DFT results

compound; symmetry; case; method; Drude plasma frequency [eV]; measured
rhombohedral InCdMgLi; R3̄m; -; r2SCAN, from the optical spectrum; 6.56; -
hexagonal PbSc₂Te; P6̄m2; wavelength: 633, thickness: 10; r2SCAN+rVV10, from the optical spectrum; 2.44; -
tetragonal Cu₃Te₂; P4mm; -; r2SCAN, from the optical spectrum; 3.76; -
delta-hafnium(III) nitride; -; wavelength: 633, thickness: 10; r2SCAN, from the optical spectrum; 9.33; HfN (Fm-3m): plasma energy = 8.01 eV (film, 295 K, Drude-Lorentz fit to published optical spectra)
tetragonal Au₂YSi₂; I4/mmm; wavelength: 633, thickness: 10; PBE, from the optical spectrum; 4.92; -
tetragonal CaTe₃; P4/mmm; -; r2SCAN+rVV10, from the optical spectrum; 7.64; -
trigonal Ti₂AgSi₂N₅; P3̄m1; -; r2SCAN+rVV10, from the optical spectrum; 3.79; -
tetragonal NbGeSb; P4/nmm; -; r2SCAN, from the optical spectrum; 2.23; -
tetragonal Bi₄SnCd₃Rb₂; P4̄m2; -; r2SCAN+rVV10, from the optical spectrum; 1.92; -
tetragonal HgCa₂Sr₂; I4/mmm; -; r2SCAN, from the optical spectrum; 3.72; -
cubic rhenium monosilicide (ReSi); P2₁3; -; r2SCAN, from the optical spectrum; 3.65; -
tetragonal BeCaAs₂; P4/nmm; -; r2SCAN+rVV10, from the optical spectrum; 5.33; -
LiMgHgCd; F-43m; -; r2SCAN, from the optical spectrum; 7.23; -
YZrN2; I41/amd; -; r2SCAN, from the optical spectrum; 6.05; -
hexagonal TaCdS₂; P6₃/mmc; wavelength: 633, thickness: 200; PBEsol, from the optical spectrum; 4.06; -
rhombohedral SnSbTe₂; R3̄m; -; r2SCAN, from the optical spectrum; 7.42; -
orthorhombic RuTh; Cmcm; -; r2SCAN, from the optical spectrum; 4.23; -
orthorhombic NiMg₂Y; Cmcm; -; r2SCAN, from the optical spectrum; 4.36; -
hexagonal Au₃K₃Cs; P6₃/m; -; r2SCAN, from the optical spectrum; 1.38; -
Sr2ThS3; C2/m; wavelength: 633, thickness: 200; PBEsol, from the optical spectrum; 3.61; -
cubic GaPdMg₂; F4̄3m; -; r2SCAN, from the optical spectrum; 6.94; -
trigonal Zr₂MgS₃; P3̄m1; -; r2SCAN, from the optical spectrum; 4.55; -
cubic In₂Pd₆B; Fm3̄m; -; r2SCAN, from the optical spectrum; 4.29; -
hexagonal GaPtSr₂Ge₂; P6̄m2; wavelength: 633, thickness: 10; r2SCAN+rVV10, from the optical spectrum; 3.63; -